As measured, TiPtSn (F-43m) has a volume of 19.48 Å³/atom (diffraction). half-Heusler TiPtSn was studied in r²SCAN, where its volume equals 19.8 Å³ per atom. Measurements on CsYHgSe3 (Cmcm) find a volume of 30.65 Å³/atom (153 K, diffraction). orthorhombic CsYHgSe3 in Cmcm, No. 63 was studied in PBEsol, where its volume equals 30.4 Å³ per atom. In the lab, MnS2 (Pa-3) shows a volume of 18.76 Å³/atom (diffraction). Within PBE0, hauerite (MnS2) in Pa-3, No. 205 is found to have a volume of 19.0 Å³ per atom. Experiment gives CaTa2O6 (Pnma) a volume of 12.41 Å³/atom (diffraction). Within r²SCAN+rVV10, CaTa2O6 in Pnma is found to have a volume of 12.3 Å³ per atom. Experiment gives Ga2SnGeS6 (Fdd2) a volume of 23.79 Å³/atom (298 K, diffraction). orthorhombic Ga2SnGeS6 in Fdd2, No. 43 was studied in PBE+D3 (remark: D3 may have made this false; it relaxed far from the starting structure), where its volume equals 23.6 Å³ per atom. Within revPBE+D3, CdI2-type CoBr2 (remark: D3 may have made this false) is found to have a volume of 23.3 Å³ per atom. Experimentally, CsSCN (Pnma) has a volume of 26.31 Å³/atom (diffraction). orthorhombic CsSCN in Pnma, No. 62 was studied in PBE0, where its volume equals 28.0 Å³ per atom. Experimentally, AgInSe2 (I-42d) has a volume of 27.00 Å³/atom (diffraction). Within rVV10, chalcopyrite AgInSe2 in I-42d, No. 122 is found to have a volume of 29.3 Å³ per atom. In experiments on LaIr2 (Fd-3m), the volume is 18.92 Å³/atom (diffraction). cubic LaIr2 in Fd-3m, No. 227 was studied in AM05, where its volume equals 18.4 Å³ per atom. AuCd-type MoPt was studied in r²SCAN, where its volume equals 15.1 Å³ per atom. In experiments on Co2VGa (Fm-3m), the volume is 12.08 Å³/atom (diffraction). Co2VGa in Fm-3m was studied in revTPSS, where its volume equals 11.5 Å³ per atom. In the lab, NaLiHSiB3O8 (P21/c) shows a volume of 9.90 Å³/atom (298 K, diffraction). NaLiHSiB3O8 in P21/c was studied in r²SCAN+D4, where its volume equals 9.7 Å³ per atom. Experiment gives PrAlO3 (R-3c) a volume of 10.78 Å³/atom (diffraction). Within PBEsol, at 300 K with vibrations, on the crystal relaxed again in that, rhombohedral PrAlO3 in R-3c, No. 167 is found to have a volume of 10.8 Å³ per atom. A15 V3Ga was studied in r²SCANh, where its volume equals 14.4 Å³ per atom. Experimentally, FeCr2O4 (Fd-3m) has a volume of 10.50 Å³/atom (diffraction). Within r²SCAN+U, at 300 K with vibrations, chromite (FeCr2O4) is found to have a volume of 10.7 Å³ per atom. As measured, SnS (Pnma) has a volume of 24.31 Å³/atom (diffraction). Within optB86b-vdW, α-SnS in Pnma, No. 62 is found to have a volume of 24.4 Å³ per atom. When CuFeS2 (I-42d) is measured, the volume is 18.22 Å³/atom (diffraction). Within AM05, chalcopyrite CuFeS2 is found to have a volume of 17.0 Å³ per atom. As measured, EuF2 (Fm-3m) has a volume of 16.23 Å³/atom (diffraction). Within PBEsol, at 300 K with vibrations, on the crystal relaxed again in that, cubic EuF2 in Fm-3m, No. 225 is found to have a volume of 16.2 Å³ per atom. monoclinic HfB2O5 in P21/c, No. 14 was studied in r²SCAN+rVV10, where its volume equals 8.4 Å³ per atom. Measurements on Mn2P2O7 (C2/m) find a volume of 11.45 Å³/atom (diffraction). thortveitite-type Mn2P2O7 was studied in PBE, where its volume equals 11.8 Å³ per atom. When ICl (P21/c) is measured, the volume is 35.72 Å³/atom (diffraction). monoclinic ICl in P21/c, No. 14 was studied in B3LYP (remark: it relaxed far from the starting structure), where its volume equals 118.0 Å³ per atom. As measured, TaB2 (P6/mmm) has a volume of 8.93 Å³/atom (diffraction). AlB2-type TaB2 was studied in PET-MAD (a learned potential that was trained on r²SCAN), at its own relaxed structure and not DFT's, where its volume equals 9.1 Å³ per atom. Experimentally, GdSi (Pnma) has a volume of 22.12 Å³/atom (diffraction). Within HSEsol, orthorhombic GdSi in Pnma, No. 62 is found to have a volume of 21.8 Å³ per atom. Experiment gives TaSi2 (P6422) a volume of 14.47 Å³/atom (diffraction). Within MS2, hexagonal TaSi2 is found to have a volume of 14.3 Å³ per atom. Within MACE-MPA-0 (a learned potential that was trained on PBE), at its own relaxed structure and not DFT's, CsCl-type IrAl is found to have a volume of 13.6 Å³ per atom. In the lab, TlTiO(PO4) (Pna21) shows a volume of 13.72 Å³/atom (293 K, diffraction). KTP-type TlTiO(PO4) was studied in r²SCANh, where its volume equals 13.8 Å³ per atom. Within LAK, D023 HfAl3 in I4/mmm, No. 139 is found to have a volume of 17.1 Å³ per atom. Experiment gives Be2B (Fm-3m) a volume of 8.49 Å³/atom (diffraction). antifluorite Be2B was studied in r²SCAN0, where its volume equals 7.9 Å³ per atom. Measurements on TiNi3 (P63/mmc) find a volume of 11.67 Å³/atom (diffraction). Within MACE-MPA-0 (a learned potential that was trained on PBE), at its own relaxed structure and not DFT's, η-TiNi3 in P63/mmc is found to have a volume of 11.8 Å³ per atom. Experiment gives Pt5Se4 (P21/c) a volume of 18.35 Å³/atom (diffraction). luberoite (Pt5Se4) was studied in LDA, where its volume equals 18.0 Å³ per atom. Experiment gives Cs3As (P63cm) a volume of 46.77 Å³/atom (293 K, diffraction). hexagonal Cs3As in P63cm, No. 185 was studied in PBE, where its volume equals 50.4 Å³ per atom. Measurements on Ba4Cu3Ge20 (Pm-3n) find a volume of 22.53 Å³/atom (diffraction). Within SCAN, Ba4Cu3Ge20 clathrate is found to have a volume of 22.3 Å³ per atom.